Q: What does r²SCAN give for NbGe2 in Fddd?
A: The electron-phonon coupling constant λ is 0.502 and the electrons' mean free path at 300 K is 5.266 nm.
In experiments on NbGe2 (P6422), the electron–phonon coupling constant is 0.51 (single crystal, by McMillan's formula, inverted McMillan equation).

Q: What does TPSS give for ZrIn2Ga in I4/mmm (at p = 0.5 GPa)?
A: The density of states within about 0.2 eV of the Fermi level is 0.302 states/eV per atom and the mean Fermi velocity is 7.230 10⁵ m/s.

Q: What does GGA-PBEsol give for MgBiS2I in C2/m?
A: The hole mass (harmonic mean over directions) is 0.683 m_e, the shear modulus (Hill average) is 24.88 GPa, the Young's modulus (Hill average) is 62.47 GPa, the highest zone-centre vibration of the computed cell is 306.9 cm⁻¹, the Poisson's ratio (Hill average) is 0.256 and the longitudinal speed of sound in a polycrystal is 3.661 km/s.

Q: What does PET-OMat-S (machine-learned potential) give for CoCuAl2 in P4/mmm?
A: The volume is 12.4 Å³/atom.

Task: estimate the r²SCAN result for MgZnIn in P-62m.
Answer: density 5.687 g/cm³, mean distance to the nearest neighbour 2.805 Å, lattice constant a 7.657 Å, lattice constant c 3.528 Å and mean distance from the In site to its 12 nearest neighbours 3.086 Å

Task: estimate the GGA-PBEsol result for LaCu2BiO2Se2 in P4mm (+0.5% biaxial strain parallel to (100)).
Answer: energy relative to the unstrained cell 0.399 meV/atom and mean in-plane stress, positive in tension 0.742 GPa

Task: estimate the HSE result for MoMnAl in I4mm.
Answer: density of states within about 0.2 eV of the Fermi level 0.328 states/eV per atom, mean Fermi velocity 4.100 10⁵ m/s, shear modulus (Hill average) 125.3 GPa, Young's modulus (Hill average) 314.2 GPa, elastic constant C11 391.2 GPa and elastic constant C12 108.3 GPa

Q: What does r²SCAN-L give for Al3In3P4As2 in P3m1?
A: The volume is 23.8 Å³/atom.

Q: What does GGA-PBEsol give for SrCd2N2 in P-3m1?
A: The lowest optical phonon at the zone centre (negative if imaginary) is 104.7 cm⁻¹.

Q: What does rVV10 give for HfWSSe3 in P3m1?
A: The energy of formation is -0.83 eV/atom.

Task: estimate the SG4 result for Rb2I2BrCl3 in R3m.
Answer: bulk modulus 8 GPa

Q: What does GGA-PBEsol give for Y4Lu2WO12 in P-1?
A: The static permittivity is 23.0.